Computed values

At the Stillinger-Weber (force field) level, monoclinic HgCdSe2 in Cm ((001) plane strained biaxially by +1.5%, remaining dimensions unchanged) shows an energy relative to the unstrained structure of 4.620 meV atom⁻¹ and a mean in-plane stress σ_∥ (positive = tensile) of 1.722 GPa.
At the DFT-PBEsol level, CsMgSb in P4/nmm shows an effective mass of electrons of 0.28 m_0.
According to DFT-r2SCAN, tetragonal LaCaBa10 in I4/mmm (ε_biax = -1% in the (100) plane) has a minimum optical phonon frequency ω_min at the Γ point (imaginary modes negative) of 28.46 1/cm.
At the SCAN+rVV10 level, monoclinic PtSnZrS4Se2 in Cm shows an average volume per atom of 23.4 Å^3/atom.
At the DFT-r2SCAN level, orthorhombic AgNi5 in Cmmm (constrained to the Ni5In lattice) shows a net magnetic moment μ of 0.58 Bohr magnetons per atom.
At the DFT-HSE06 level, tetragonal IrV (ε_biax = -0.5% in the (100) plane) shows a D(E) averaged from about 0.2 eV below to about 0.2 eV above E_F of 0.757 states/eV per atom, an average v_F of 5.882 10⁵ m/s, an energy relative to the unstrained structure of 1.166 meV atom⁻¹ and a mean in-plane stress σ_∥ (positive = tensile) of -2.836 GPa.
At the PBEsol+SOC level, CoPdAg2In in P3m1 shows a D(E) averaged from about 0.2 eV below to about 0.2 eV above E_F of 1.025 states/eV per atom, a max. atomic spin moment m_s of 1.846 μ_B and a magnitude of the largest atomic orbital magnetic moment of 0.172 μ_B.
At the PET-OMAD-S+D3(BJ) (machine-learned potential) level, YZnAsS in R-3m (on the lattice of YZnPS) shows a minimum optical phonon frequency ω_min at the Γ point (imaginary modes negative) of 46.79 1/cm.
According to DFT-PBEsol, hexagonal Al3La2Ge in P-6m2 has a D(E) averaged from about 0.2 eV below to about 0.2 eV above E_F of 0.462 states/eV per atom, an unscreened plasma energy averaged over polarisation directions of 3.533 eV, an intraband plasma frequency ω_p (E ∥ ab) of 3.755 eV, a Drude plasma frequency for light polarized along c of 3.043 eV, a ⟨ρλ⟩ (orientational average) of 20.45 10⁻¹⁶ Ω m² and a resistivity–mean free path product in the basal plane of 18.43 10⁻¹⁶ Ω m².
At the PET-OMat-S (machine-learned potential) level, tetragonal Rb2TeCl2Br4 in I4/m shows a formation enthalpy of -1.29 eV/atom.
At the rVV10 level, Al2Te3 in R-3m shows a theoretical band gap E_g of 0.00 eV. In experiments on Al2Te3 (phase not stated), the band gap is 2.5 eV.
At the PET-OMat-S (machine-learned potential) level, Al4BNP4 in R3m shows an average volume per atom of 16.8 Å^3/atom.
According to r2SCAN+SOC, orthorhombic W3Nb in Immm (at 8 GPa) has a D(E) averaged from about 0.2 eV below to about 0.2 eV above E_F of 0.362 states/eV per atom and an average v_F of 7.787 10⁵ m/s.
According to r2SCAN+D4, trigonal TeAsBr in P3m1 has a formation enthalpy of -0.34 eV/atom.
According to DD-RSH-CAM, r-BN in R3m (-2% uniaxial strain along [11-20]) has a theoretical lowest direct bandgap of 7.342 eV. In the lab, BN (hexagonal (layered), P63/mmc) shows a smallest direct gap of 6.42 eV (film, 300 K, photocurrent excitation spectroscopy).
According to DFT-PBEsol, orthorhombic HfNa2Li2Te4 in C222 has a minimum optical phonon frequency ω_min at the Γ point (imaginary modes negative) of -40.81 1/cm, a mean clamped-ion dielectric constant of 2.874 and a n_∞ (orientational average) of 1.695.
According to rVV10, BiSbTe2Cl2 in Pm (remark: without LO-TO splitting) has a maximum zone-center phonon frequency (no LO-TO splitting) of 174 1/cm.
According to PBEsol+SOC, trigonal Os3As2 in P-3m1 has a D(E) averaged from about 0.2 eV below to about 0.2 eV above E_F of 0.732 states/eV per atom.
According to DFT-r2SCAN, orthorhombic NbMo2HfN4 in Pmm2 has an electron-phonon coupling strength λ of 0.348 and an electronic mean free path at T = 300 K of 4.720 nm.
At the DFT-HSE06 level, rhombohedral AgCa2LiBr6 in R3 (+3% uniaxial deformation along [1-100]) (remark: without LO-TO splitting) shows a maximum zone-center phonon frequency (no LO-TO splitting) of 218 1/cm.
According to PET-OMAD-S (machine-learned potential), trigonal Nb2TaMoC2 in P3m1 has an average volume per atom of 13.3 Å^3/atom.
According to DFT-HSE06, trigonal Al3Ga3P2Sb4 in P3m1 (-0.75% uniaxial deformation along [11-20]) has a theoretical lowest direct bandgap of 0.203 eV.
At the DFT-PBEsol level, orthorhombic PdNb in Pmma (remark: without LO-TO splitting) shows a maximum zone-center phonon frequency (no LO-TO splitting) of 219 1/cm.
At the DFT-PBEsol level, triclinic K4H4TeS3 in P1 shows a hole effective mass (harmonic mean over directions) of 1.831 m_0, a G_H of 7.83 GPa, a modulus of elasticity (Hill average) of 20.29 GPa, a highest zone-center phonon frequency of the computed cell of 3950 1/cm, a KHTe–KHS mixing energy (P1 endmembers as reference) of 9.423 meV atom⁻¹ and a ν_VRH of 0.296.
According to DFT-PBEsol, tetragonal NaLiCl2 in I-42d has a Debye temperature (elastic) of 180.6 K.
According to DFT-PBEsol, trigonal GaBaAs in P3m1 (remark: without LO-TO splitting) has a maximum zone-center phonon frequency (no LO-TO splitting) of 173 1/cm.
At the PBEsol0 level, rhombohedral ZnSc2O4 in R3m shows a theoretical band gap E_g of 5.17 eV.
According to DFT-PBEsol, hexagonal Ru3Nb in P6_3/mmc (remark: without LO-TO splitting) has a maximum zone-center phonon frequency (no LO-TO splitting) of 223 1/cm.
At the DFT-PBEsol level, orthorhombic NiIrWMo in Fmmm shows a D(E) averaged from about 0.4 eV below to about 0.4 eV above E_F of 0.725 states/eV per atom, a G_H of 144.2 GPa, a modulus of elasticity (Hill average) of 374.6 GPa, a highest zone-center phonon frequency of the computed cell of 248.5 1/cm, a Mo2IrNi–W2IrNi mixing energy (Pmmm endmembers as reference) of -3.273 meV atom⁻¹ and a ν_VRH of 0.299.
At the r2SCAN+rVV10 level, TaGaSeCl4 in C2 (-2% uniaxial strain along [100]) shows a minimum optical phonon frequency ω_min at the Γ point (imaginary modes negative) of -26.74 1/cm.
According to DFT (LDA), tetragonal HgRhZr2 in P4/mmm has a formation enthalpy of -0.58 eV/atom.
At the DFT-r2SCAN level, hexagonal CrP2 (chromium diphosphide) in P6_3/mmc shows a theoretical band gap E_g of 0.32 eV.